Task: estimate the hybrid DFT (HSE06) result for CsIO₃ (#160).
Answer: calculated bandgap 4.6 eV
Experimentally, it has a band gap of 4.2 eV (powder).

Task: estimate the r2SCANh result for wolframite NiWO₄ (using the r2SCAN+U-optimized structure).
Answer: calculated bandgap 3.5 eV
When NiWO4 (P2/c) is measured, the band gap is 2.97 eV (wolframite).

Q: What does PBE0 give for Li2In2SiS6 (Cc)?
A: The calculated bandgap is 4.0 eV.
In the lab, Li2In2SiS6 (Cc) shows an optical gap of 3.61 eV (at an unstated temperature).

Q: What does PBE+D3 give for α-Zn3P2 (P42/nmc)?
A: The calculated bandgap is 0.3 eV.
Experimentally, it has a band gap of 1.5 eV.

Task: estimate the DD-RSH-CAM with spin-orbit coupling result for chalcopyrite CuGaS2 (I-42d) (on the r2SCAN structure).
Answer: calculated bandgap 2.8 eV
When it is measured, the band gap is 2.5 eV (chalcopyrite, 298 K, direct).

Task: estimate the DFT (LDA) result for NaBa₄Sb₃O₁₂ (#229).
Answer: calculated bandgap 2.0 eV

Task: estimate the r2SCAN+D4 result for Ca₁₂Al₁₄O₃₃ (#82).
Answer: calculated bandgap 2.3 eV
Experiment gives Ca12Al14O33 (I-43d) a band gap of 7.0 eV (stoichiometric insulating C12A7, approximate).

Q: What does r2SCAN0 give for Li2EuGeS4 (I-42m)?
A: The calculated bandgap is 3.3 eV.
Experimentally, Li2EuGeS4 (I-42m) has a band gap of 2.54 eV (tetragonal).